* tetragonal ordered Sc0.8In0.2N (I4/mmm, tetragonal): PET-OMat-S+D3(BJ) (machine-learned potential) lowest optical phonon at the zone centre (negative if imaginary) 109.6 cm⁻¹
* NbC (P63/mmc): PW91 density of states within about 0.2 eV of the Fermi level 0.467 states/eV per atom, mean Fermi velocity 5.772 10⁵ m/s
* monoclinic ordered In0.75Al0.25N (Pm, monoclinic), uniaxial ε_[100] = +2%, ε⊥ = 0: DFT (LDA) (remark: doubtful: the gap is so narrow that the bands may be inverted) mean electron mass 0.06 m_e
* orthorhombic Ge2N2O (Cmc2_1, orthorhombic), under biaxial strain of -3.6% in the (100) plane, other dimensions fixed: DFT (LDA) calculated band gap 2.81 eV
* 4H-ZnS: DFT-PBEsol volume 19.2 Å³/atom; vs experimental value: volume = 19.81 Å³/atom (4-layer polytype, diffraction)
* orthorhombic AuGa3 (Amm2, orthorhombic): DFT-r2SCAN density of states within about 0.2 eV of the Fermi level 0.329 states/eV per atom, mean Fermi velocity 11.05 10⁵ m/s
* monoclinic ordered Ge2.5Si0.5N4 (Pm, monoclinic), at 10 GPa: DFT-PBE calculated smallest direct gap 2.686 eV
* trigonal Al3P2As (P3m1, trigonal), shear strain of +1.12% between the [11-20] and [1-100] directions: GW (G₀W₀@PBE) calculated smallest direct gap 3.218 eV
* rhombohedral Ga2AsBr (R3m, rhombohedral), biaxial ε∥ = +0.5%, (0001) plane: DFT (LDA) energy relative to the unstrained cell 0.342 meV/atom, mean in-plane stress, positive in tension 0.407 GPa
* antifluorite Na2S (Fm-3m), -0.8% biaxial strain in the (001) plane: DFT-PBE lowest optical phonon at the zone centre (negative if imaginary) 183.7 cm⁻¹
* LaSc2F9 (Cmmm): PET-MAD-S 1.6 (machine-learned potential) (remark: without LO-TO splitting) top optical phonon 624 cm-1
* hexagonal AlN (P-6m2, hexagonal): rev-vdW-DF2 shear modulus (Hill average) 49.16 GPa, Young's modulus (Hill average) 127.3 GPa, elastic constant C11 402.7 GPa, elastic constant C12 274.6 GPa, elastic constant C13 31.83 GPa; vs experimental value: AlN (P63mc): shear modulus = 137 GPa (ceramic, 298 K); AlN (wurtzite, P63mc): Young's modulus = 300 GPa (ceramic)